Formula	Symmetry	System	experiment	Theory	Result
Co3Cu4	R-3m	biaxial ε∥ = +3%, (0001) plane	-	GGA-PBEsol	average volume per atom 11.4 Å³/atom
NiAs-type TiS	-	ε_[0001] = +0.5%, uniaxial	unstrained TiS (P63/mmc): volume = 15.18 Å³/atom (diffraction)	GGA-PBE	average volume per atom 14.9 Å³/atom
FeB2N3	R32	AFM, alternating (10-10) planes	-	GGA-PBEsol	DOS within ~0.4 eV of EF 0.391 states/eV per atom; largest atomic spin magnetic moment 1.315 Bohr magnetons; energy difference E − E(FM start) -62.83 meV per Fe atom
TiO2-II	Pbcn	-1% biaxial strain in the (010) plane	unstrained TiO2 (anatase, I41/amd): smallest direct gap = 3.5 eV	GGA-PBEsol	computed minimum direct energy gap 2.689 eV
Ti3NbSi2Ge2	Pmmm	P = 16 GPa	-	r2SCAN meta-GGA	DOS within ~0.2 eV of EF 0.516 states/eV per atom
K2YV5O15	Cmmm	-	-	r2SCAN meta-GGA	magnetic moment 0.00 μB/atom
gray tin (Sn)	-	-	bulk modulus = 43 GPa (diamond cubic (alpha))	GFN1-xTB (tight binding)	compression modulus 59 GPa
Na6PBi	R-3m	biaxial ε∥ = +2.4%, (0001) plane	-	GGA-PBEsol	computed band gap 0.00 eV